Simulation summary

WFe2 (Fd-3m, cubic) | r2SCAN+rVV10 | volume: 12.7 Å³ per atom
Sn7Ge3PbSi (P3m1, trigonal) | optPBE-vdW | volume: 32.8 Å³ per atom
CrB-type VB, +1.2% biaxial strain in the (100) plane | HSE06 | volume: 9.0 Å³ per atom [experimental value: unstrained VB (Cmcm): volume 9.16 Å³/atom (295 K, diffraction)]
MgZnCuInS4 (I-4) | PBEsol | volume: 20.8 Å³ per atom
La2CdCuSi2 (P-6m2, hexagonal) | vdW-DF-cx | volume: 22.8 Å³ per atom
TaNbGe (Fmmm, orthorhombic) | r2SCAN | volume: 16.9 Å³ per atom
LiYPdSn (F-43m) | r2SCAN | volume: 18.9 Å³ per atom
Fe4HfSi3 (P4/mmm, tetragonal), -3% biaxial strain in the (001) plane | HSE06 | volume: 10.8 Å³ per atom